Calculated properties

- B5N2PAs2 (Cm): PBEsol volume per atom 9.9 Å3/atom
- Cd2PtAg (P4/mmm, No. 123): PET-MAD-S 1.6 (machine-learned potential) volume per atom 18.0 Å3/atom
- FrCsPtH2 (Cmcm, No. 63): r2SCAN volume per atom 27.1 Å3/atom
- AuCd2Ga (R3m, No. 160): r2SCAN+SOC volume per atom 21.6 Å3/atom
- Sc3NiGa3Ge2 (P-62m, No. 189): BEEF-vdW volume per atom 17.3 Å3/atom
- Pt7Cu (Fm-3m, No. 225): r2SCAN volume per atom 14.9 Å3/atom [observed: volume 14.77 Å³/atom (diffraction)]
- kesterite Cu2CdGeSe4 (I-4): PBEsol volume per atom 22.7 Å3/atom
- CeRuAsO (P4/nmm, No. 129): PET-OMat-S (machine-learned potential) volume per atom 17.0 Å3/atom
- disodium peroxide (P6_3/mmc, No. 194): mBEEF volume per atom 12.2 Å3/atom [observed: NaO (P-62m): volume 12.48 Å³/atom (diffraction)]
- Si6GeCSn4 (C2, No. 5), -1.2% biaxial strain in the (001) plane: r2SCAN volume per atom 22.4 Å3/atom
- germanium ditelluride (Fdd2, No. 43): r2SCAN volume per atom 38.2 Å3/atom
- CrReNi8 (P4/m, No. 83): HSE06 volume per atom 10.8 Å3/atom